DFT results

## Ca6Bi2ON (Fm-3m)
r2SCAN meta-GGA results
average Bader volume of Ca: 14.6 Å³
average Bader volume of Bi: 52.9 Å³
average Bader volume of O: 17.2 Å³
average Bader volume of N: 19.4 Å³

## Sr2MgAg3Sn4 (P-4m2)
r2SCAN meta-GGA results
absolute value of the nuclear quadrupole coupling constant of magnesium: 2.75 MHz
highest pure quadrupole resonance frequency of magnesium: 0.825 MHz

## Sr2AgZn4Ga3 (P-4m2)
r2SCAN meta-GGA results
absorption cross section per unit volume of a small sphere in water from 400 to 700 nm: 20 μm²/μm³
absorption cross section per unit volume of a small sphere in water from 700 to 1350 nm: 5.3 μm²/μm³

## Y3W2N6 (I4/mmm)
r2SCAN meta-GGA results
Y 4d electron count per atom (filled states): 1.5
yttrium 4d band centre (filled states only, Fermi level at zero): -4.18 eV
W 5d electron count per atom (filled states): 3.8
tungsten 5d band centre (filled states only, Fermi level at zero): -5.14 eV
N 2p electron count per atom (filled states): 4.1
nitrogen 2p band centre (filled states only, Fermi level at zero): -4.62 eV

## C13H12F3N5 (P-1)
r2SCAN+rVV10 results
average electron effective mass: 5.60 m_0

## Zn4OS3 (P-43m)
r2SCAN shifted to the HSE06 gap results
refractive index extrapolated to infinite wavelength: 2.26
clamped-ion dielectric permittivity ε(∞): 5.10
589 nm refractive index: 2.40
photon energy hν at the 1 per micron onset of direct absorption: 2.31 eV
calculated energy difference ΔE (absorption onset minus band gap): 0.02 eV
photon energy hν at the 10 per micron onset of direct absorption: 4.38 eV

## Ti2WGe2 (P4/mbm)
r2SCAN meta-GGA results
ε1 at 633 nm: 2.3
imaginary relative permittivity (2nk) at 633 nm: 18

## HfFeGe (Pnma)
r2SCAN meta-GGA results
saturation magnetization: 0.51 T
electron spin polarisation at εF: -20 %

## LaBi (Fm-3m)
r2SCAN+rVV10 results
bismuth 6p band centre (filled states only, Fermi level at zero): -1.68 eV

## calcite-type InBO3 (R-3c)
r2SCAN meta-GGA results
modulus of rigidity (G): 77.1 GPa
Young's modulus E: 202 GPa
Poisson ratio (ν): 0.31
ρ: 5.50 g/cc
bulk modulus: 167 GPa
universal elastic anisotropy index: 0.61
experiment: bulk modulus = 158 GPa (synchrotron powder XRD in a diamond anvil cell at room temperature)

## Y3Al3Si2 (Cmcm)
r2SCAN meta-GGA results
interband ε2 at 3 eV: 14
interband ε2 at 5 eV: 8.6

## La3Zn2Ga9 (Immm)
r2SCAN meta-GGA results
interband ε2 at 3 eV: 18
interband ε2 at 5 eV: 6.9

## SrSb (P-62m)
HSE06 hybrid DFT results
calculated minimum direct band gap: 1.36 eV
calculated Eg (with SOC): 0.11 eV
calculated minimum vertical band gap in the presence of SOC: 1.21 eV

## K2CrBr6 (Fm-3m)
r2SCAN+U+rVV10 results
E_f: -1.28 eV atom⁻¹

## Hg2CdSeS2 (Cmc21)
GW (G0W0@HSE06) results
calculated bandgap: 1.09 eV

## MgB2C2 (Cmce)
r2SCAN meta-GGA results
bulk modulus K: 165 GPa